Simulation summary

* B19 MoIr (space group Pmma, #51): GGA-PBEsol average DOS within approximately ±0.2 eV of the Fermi level 0.678 states/eV per atom, average v_F 5.416 10⁵ m/s
* Hf2ZrTiS8, isolated sheet: HSE ionization energy 6.7 eV
* TiGe2O6 (space group C2), (001) surface, 5.9 Å film: GGA-PBEsol theoretical band gap E_g 2.8 eV
* Zr2IrAuSn2 (space group R3m), (11-20) surface, 9.0 Å film: GGA-PBE work function φ 4.1 eV
* PbTiO3 (space group R3m, #160): optB88-vdW volume per atom 13 Å3/atom; vs experiment: PbTiO3 (P4mm): volume = 12.63 Å³/atom (diffraction)
* Re2C (space group P6_3/mmc, #194), V_C (q = 0) defect, C-rich case, periodic cell with 24 atoms: GGA-PBEsol formation energy E_f 1.8 eV
* Ga2SeS (space group Pmn21), (110) surface, 10.4 Å film: DFT-LDA ionization energy 5.7 eV
* TaW3S8 (space group Pmm2, #25), V_W (q = 0) defect (site 3 of 3), 24-site supercell: GGA-PBEsol average DOS within approximately ±0.4 eV of the Fermi level 0.527 states/eV per atom
* Ga3AsP2O12 (space group C2, #5): DFT-LDA enthalpy of formation -2.2 eV/atom
* La3Al2GaO9 (space group P-3m1), neutral Al vacancy, 45-atom cell: PW91 (remark: doubtful: the moment doesn't fit the electron count, so bands are partly filled on this k-mesh) theoretical largest energy gap near the Fermi level 3.261 eV, theoretical energy gap between occupied and unoccupied states 0.000 eV
* SnGeSSe3 (space group Cm, #8), isolated sheet, 2 layers thick: PBE+D3(BJ) (remark: doubtful) ionization energy 6.0 eV
* ZrTiNbN3 (space group Imm2): GGA-PBEsol enthalpy of formation -1.7 eV/atom
* BiSbS3 (space group Cm): HSE06@PBE theoretical band gap E_g 0.8 eV
* SnGe2N4 (space group P2_1/m, #11): GGA-PBEsol Hill-averaged shear modulus G_H 54.45 GPa, Hill-averaged Young's modulus 146.7 GPa, highest Γ-point phonon frequency of the simulation cell 881.2 1/cm, mixing energy relative to Ge3N4 and Sn3N4 in the P63/m structure 34.90 meV/atom, Hill-averaged Poisson ratio 0.347, hardness (Vickers, empirical estimate) 8.222 GPa
* Ta4Si3C (space group Pm-3m, #221): MACE-MPA-0 (machine-learned potential) θ_D from elastic constants 400.2 K
* 3R-MoSe2 (space group R3m, #160), isolated sheet, 4 layers thick: LDA+SOC (remark: doubtful) ionization energy 5.0 eV